{"compound": "Hg2SeTe", "space_group": "#160", "system": "point defect Vac_Hg[0] (next to 3 Se and 1 Te), 28-atom supercell, referenced to the pure elements", "method": "PET-MAD-S 1.6 (machine-learned potential)", "formation energy [eV]": 1.56}
{"compound": "ScGaO3", "space_group": "#12", "system": "(100) facet, slab thickness = 18.8 Å", "method": "PBE", "ionization energy [eV]": 6.49}
{"compound": "VN", "space_group": "P63/mmc", "system": "(10-10) surface, 7.1 Å film", "method": "RPBE", "surface energy [J/m²]": 1.99}
{"compound": "HfSnO4", "space_group": "#51", "method": "PBE0", "calculated widest gap near the Fermi level [eV]": 5.415, "calculated gap between filled and empty levels [eV]": 5.415}
{"compound": "SrSi6N8", "space_group": "#44", "system": "point defect C_N (site 1 of 3), 6.25% C-doped", "method": "PBEsol", "lattice constant a [Å]": 7.844, "lattice constant b [Å]": 9.403, "lattice constant c [Å]": 4.829, "mean distance from the doped site to its 2 nearest neighbours [Å]": 1.783, "change in volume per atom [%]": 0.867}
{"compound": "Ni3AgZn4", "space_group": "#65", "method": "MACE-MPA-0 (machine-learned potential)", "remark": "without LO-TO splitting", "highest zone-center phonon [cm⁻¹]": 213}
{"compound": "K2HgO2", "space_group": "#139", "method": "PBEsol", "volume [Å³ per atom]": 21.1, "expt.": "volume = 21.42 Å³/atom (diffraction)"}
{"compound": "Al3AsSb2", "space_group": "#115", "system": "point defect Al_i[0], calculated in a cell of 24 atoms", "method": "PBE", "largest shift of a host atom [Å]": 0.120}
{"compound": "Sn3SeTe2", "space_group": "#164", "method": "PBEsol", "lattice constant a [Å]": 4.365, "lattice constant c [Å]": 10.69, "density [g/cm³]": 6.503, "mean distance to the nearest neighbour [Å]": 3.064, "shortest distance between two atoms [Å]": 2.995}
{"compound": "InGaP2", "space_group": "P3m1", "system": "(11-20) surface, 6.1 Å film", "method": "HSE06@PBE", "ionization energy [eV]": 5.95}
{"compound": "WN", "space_group": "P63/mmc", "system": "neutral H interstitial, 36-atom cell, N-rich", "method": "PBEsol", "formation energy [eV]": 1.88}
{"compound": "galena (PbS)", "method": "r2SCAN", "remark": "doubtful: it includes the strain energy of another functional's geometry", "formation energy [eV per atom]": -0.68, "expt.": "formation enthalpy = -100.4 kJ/mol, or -0.5203 eV/atom (298 K)"}